When a 2D slab of Bi3SbTe6 (Pm) (number of layers: 2) is calculated with r²SCAN+D3(BJ) (remark: doubtful), the electron affinity χ is 4.27 eV.

We ran DFT-LDA on the (100) surface of Ni3Fe (I4/mmm) (d_slab = 7.1 Å) and found that its magnetization M is 1.18 μ_B/atom.

When a 2D slab of Ge2PBr is calculated with r2SCAN meta-GGA, the valence band maximum below the vacuum level is 5.53 eV.

When the (001) surface of ordered Ge0.5Si0.5O2 (P21) (d_slab = 7.1 Å) is calculated with PBE+D3, the electron affinity χ is 5.33 eV.

When Sb substituting for Te in PtTe (R-3m) (7.14% Sb) is calculated with rSCAN, the density of states N(E) averaged over approximately E_F ± 0.4 eV is 0.432 states/eV per atom.

We ran DFT (PBEsol) on ordered Si0.5Sn0.25Ge0.25 (P4/mmm) and found that its bulk modulus B_0 is 81 GPa.

When a neutral Si vacancy (site 1 of 2) in Ge3Si3N8 (C2) (28-atom cell) is calculated with DFT (PBE), the mean outward NN displacement Δr around the defect is 0.095 Å and the maximum change in position of a host atom is 0.199 Å.

We ran MS2 on the (110) surface of CsLi2Cl3 (Cmcm) (7.3 Å film) and found that its electron affinity χ is 1.10 eV.

Experiment gives Ta2O5 (phase not stated) an electron affinity of 3.3 eV. We ran DFT (PBEsol) on the (010) surface of Ta2O5 (ditantalum pentoxide) (Pmmn) (d_slab = 6.6 Å) and found that its electron affinity χ is 3.86 eV.

We ran DFT (PBE) on a neutral Rh vacancy in RhCuAl4 (I422) (24-atom cell) and found that its density of states N(E) averaged over approximately E_F ± 0.4 eV is 0.416 states/eV per atom.

When the Al_{Pb} defect in Sn3PbSe4 (Pm-3m) (1 out of 4) is calculated with r2SCAN meta-GGA (remark: doubtful: the moment doesn't fit the electron count, so bands are partly filled on this k-mesh), the total magnetic moment per cell is 0.750 μB and the max. atomic spin moment m_s is 0.195 μB.

When the (11-20) surface of ZrNbCN (R3m) (d_slab = 4.8 Å) is calculated with DFT (PBEsol), the mean nearest-neighbor separation is 2.151 Å, the slab thickness d between the centres of the outermost atoms is 3.241 Å and the smallest interatomic separation is 2.089 Å.

We ran PBE+D3 on a sheet of gamma-InSe (R3m) (1 layer) and found that its valence band maximum below the vacuum level is 5.99 eV.

When the (001) surface of CoNi4 (C2/m) (d_slab = 10.5 Å) is calculated with EAM (force field), the specific surface energy is 2.07 J/m2.

We ran DFT-LDA on Sb substituting for Cd in CdGeO3 ilmenite (R-3) (25% Sb) (remark: doubtful: the moment doesn't fit the electron count, so bands are partly filled on this k-mesh) and found that its total magnetic moment per cell is 0.501 μB and its max. atomic spin moment m_s is 0.057 μB.

When CoNiCu2 (I-4m2) is calculated with SevenNet-0 (machine-learned potential), the mean atomic volume is 11.4 Å³ per atom.

When RuNbO4 (Cmmm) is calculated with DFT (PBEsol), the density of states N(E) averaged over approximately E_F ± 0.4 eV is 0.651 states/eV per atom, the degree of spin polarisation around E_F is -7.77 % and the max. atomic spin moment m_s is 0.132 μB.

We ran r²SCAN+D3(BJ) on a 2D slab of HfSSe (C2/m) (number of layers: 5) and found that its mean nearest-neighbor separation is 2.577 Å, its vertical height h between the lowest and highest atoms is 27.67 Å and its mean interlayer spacing ⟨d⟩ is 6.117 Å.

When Zr10SiAsSb6 (P-31m) is calculated with DFT (PBE) (remark: doubtful: it includes the strain energy of another functional's geometry), the E_form is -0.80 eV per atom.

In the lab, AlAs (F-43m) shows an ionisation energy of 6 eV. We ran RPBE on the (110) surface of AlAs (aluminium arsenide) (d_slab = 18.1 Å) and found that its valence band maximum below the vacuum level is 5.26 eV.

We ran DFT (PBEsol) on the (100) surface of ScAg2 (I4/mmm) (3.6 Å film) and found that its density of states N(E) averaged over approximately E_F ± 0.2 eV is 1.117 states/eV per atom.

When the (100) surface of orthorhombic nickel monogermanide (Pnma) (d_slab = 5.3 Å) is calculated with DFT (PBEsol), the vacuum work function is 4.53 eV.

We ran DFT (PBEsol) on the (10-10) surface of Ni2Ge (dinickel germanide) (P63/mmc) (d_slab = 6.9 Å) and found that its density of states N(E) averaged over approximately E_F ± 0.2 eV is 0.708 states/eV per atom.

Measurements on Ge (Fd-3m) find a volume of 22.64 Å³/atom (298 K, diffraction). We ran PET-OMat-S (machine-learned potential) on 4H-Ge (P63/mmc) and found that its mean atomic volume is 24.0 Å³ per atom.